Task: estimate the r²SCAN with HSE06 band edges result for S on As's site in PtAs2 [Pa-3] (in the growth that favours it most) (remark: further charges may be stable).
Answer: formation energy E_f of the defect with charge +1 for a Fermi level at the top of the valence band -0.28 eV and formation energy E_f of the defect with charge 0 for a Fermi level at the top of the valence band 0.33 eV

Q: What does r²SCAN on a learned potential's paths give for vacancy-mediated Ir self-diffusion in IrPt [No. 166] (path: the easiest)?
A: The migration energy barrier is 2.06 eV.

Task: estimate the r²SCAN with HSE06 band edges result for Pm on Ca's site in Ca6HfO8 [Fm-3m] (in the growth that favours it most) (remark: further charges may be stable).
Answer: formation energy E_f of the defect with charge +1 for a Fermi level at the top of the valence band -4.10 eV, formation energy E_f of the defect with charge -1 for a Fermi level at the top of the valence band 6.87 eV and formation energy E_f of the defect with charge -2 for a Fermi level at the top of the valence band 12.79 eV

Q: What does r²SCAN with HSE06 band edges give for interstitial Sc in ScF3 [Pm-3m] (in the growth that favours it most)?
A: The formation energy with the Fermi level at midgap is -5.53 eV.

Q: What does DD-RSH-CAM give for H in an interstitial position in Mg2P2Se6 [No. 148]?
A: The transition level ε(1+/1-) measured from the VBM is 1.66 eV and the transition level ε(1+/1-) measured down from the CBM is 1.77 eV.

Q: What does r²SCAN with HSE06 band edges give for Li on Mg's site in MgScGaO4 [Imma] (in the growth that favours it most) (remark: further charges may be stable)?
A: The formation energy with the Fermi level at midgap is 0.65 eV.

Q: What does r²SCAN+U+rVV10 give for Ti3BrCl7 [P1]?
A: The heat of formation is -1.83 eV atom⁻¹.

Task: estimate the DFT-r2SCAN result for an Y2Zr3Zn2(01-12) slab [No. 160] (terminated by Y over Zr).
Answer: mean E_surf 1.60 J m⁻² and mean tensile surface stress τ (in-plane average) 1.8 N/m

Task: estimate the DFT-r2SCAN result for a Ca2Ir2Ge(001) slab [No. 15] (terminated by a half-occupied layer of Ge over Ca).
Answer: outward relaxation of surface Ge atoms relative to the slab center -0.23 Å

Task: estimate the r²SCAN+rVV10 with HSE06 band edges result for In-site Mg in ordered AgIn0.5Ga0.5Se2 [No. 82] (at the defect's most favorable μ limit).
Answer: formation energy E_f of the defect with charge 0 for a Fermi level at the top of the valence band 0.93 eV and formation energy E_f of the defect with charge -1 for a Fermi level at the top of the valence band 0.98 eV

Q: What does DFT-r2SCAN give for a Ba3P6O6N8(11-21) slab [No. 147] (terminated by N over P)?
A: The outward relaxation of surface N atoms relative to the slab center is 0.05 Å.

Q: What does DFT-r2SCAN give for a cubic Sc2O3(110) slab [No. 206] (terminated by Sc over 3 O, from the bulk band edges)?
A: The valence band maximum below the vacuum level is 5.76 eV.

Q: What does DFT-r2SCAN give for an YV6Sn6(0001) slab [No. 191] (terminated by a half-occupied layer of Sn over Sn)?
A: The half the trace of the surface stress tensor (tensile positive) is 2.9 N/m.

Task: estimate the DFT-r2SCAN result for an UPb(101) slab [No. 141] (terminated by U over Pb).
Answer: μ_loc (topmost U atoms) 2.38 μ_B

Q: What does DFT-r2SCAN give for a TbPt4In(110) slab [No. 216] (terminated by 2 Pt over TbPt2In and, on the other side, terminated by TbPt2In over 2 Pt)?
A: The mean E_surf is 1.36 J m⁻² and the mean tensile surface stress τ (in-plane average) is 1.2 N/m.

Task: estimate the DFT-r2SCAN result for a self-trapped electron in CaSnF6 [Fm-3m].
Answer: stabilisation energy of the self-trapped state 1.12 eV, depth of the level below the bottom of the conduction band 3.07 eV and distortion energy E_dist 1.95 eV

Q: What does DFT-r2SCAN give for the (010) surface of CuCo(PO4)2 [P21/m] (ending in O over O and CuCoP2O4)?
A: The half the trace of the surface stress tensor (tensile positive) is 2.0 N/m.

Task: estimate the DFT-r2SCAN result for a Ba2YCu2CoO7(011) slab [No. 47] (terminated by O over CuO).
Answer: WF 4.47 eV

Task: estimate the DFT-r2SCAN result for rhombohedral BaBiO3.
Answer: atomic volume 16.6 Å³/atom
Experiment gives BaBiO3 (R-3) a volume of 16.58 Å³/atom (diffraction).

Q: What does r²SCAN+rVV10 give for TaO2I [Cmcm]?
A: The E_hull is 0.0 meV/atom, the energy of cohesion is 6.25 eV atom⁻¹, the mass density is 7.41 g/cm^3 and the E_form (SOC) is -2.365 eV atom⁻¹.

Q: What does r²SCAN with HSE06 band edges give for a Li vacancy in Li2O2 [No. 189] (at (x, y, z) = (0.64, 0, 0.5), Wyckoff 3g) (remark: further charges may be stable)?
A: The number of singly occupied orbitals in the 0 charge state is 1 and the number of singly occupied orbitals in the -1 charge state is 0.00.

Q: What does r²SCAN with HSE06 band edges give for a Bi-on-Cu antisite in Bi2CuSbO6 [No. 14] (remark: further charges may be stable)?
A: The transition level ε(2+/0) measured from the VBM is 1.75 eV and the transition level ε(2+/0) measured down from the CBM is 1.13 eV.

Task: estimate the r²SCAN+U result for a Ca2MnHfO6(010) slab [No. 14] (terminated by O over O and Ca, from the bulk band edges).
Answer: CBM depth below vacuum 4.29 eV

Task: estimate the DFT-r2SCAN result for a Li2SnF6(110) slab [No. 136] (terminated by F (out of 3 F) over 2 F (out of 3 F) and Li4Sn2F6).
Answer: E_surf 0.36 J m⁻²

Task: estimate the DFT-r2SCAN result for a BaCoN3(001) slab [No. 12] (terminated by N over N and Ba).
Answer: E_surf 0.35 J m⁻²

Q: What does DFT-HSE06 give for Hf-site Lu neighboring Hf-site Ca in monoclinic HfO2 (remark: the host may rearrange around Ca_Hf–Lu_Hf(+1))?
A: The net magnetic moment of the defect with charge +1 is 2 μ_B.

Q: What does r²SCAN+rVV10 give for a dilute As solute in Cu2ZnGeTe4 [I-42m] (remark: it replaces Te; with a chemical potential of -0.14 eV for the replaced atom)?
A: The solution energy relative to the elemental solute is 0.34 eV.

Task: estimate the r²SCAN+rVV10 with HSE06 band edges result for Se-site Cl in In4Se3 [No. 58] (4g site at (0.34, 0.42, 0), under growth conditions most favorable to the defect).
Answer: formation energy with the Fermi level at midgap 0.12 eV

Task: estimate the r²SCAN with HSE06 band edges result for Ge-site Sb in Ag2GeS3 [No. 36] (at the defect's most favorable μ limit).
Answer: formation energy E_f of the defect with charge +1 for a Fermi level at the top of the valence band 0.11 eV, formation energy E_f of the defect with charge 0 for a Fermi level at the top of the valence band 0.74 eV and formation energy E_f of the defect with charge -1 for a Fermi level at the top of the valence band 1.74 eV

Q: What does DFT-r2SCAN give for the (001) surface of NbPdSi [Pnma] (ending in Pd over Si)?
A: The half the trace of the surface stress tensor (tensile positive) is 2.6 N/m.

Task: estimate the DFT-HSE06 result for a TiGe2O6(100) slab [No. 15] (terminated by O over Ti, from the bulk band edges).
Answer: CBM depth below vacuum 4.20 eV

Q: What does DFT-HSE06 give for In-site Sn in spinel ZnIn2O4?
A: The transition level ε(1+/0) measured from the VBM is 2.92 eV and the transition level ε(1+/0) measured down from the CBM is 0.03 eV.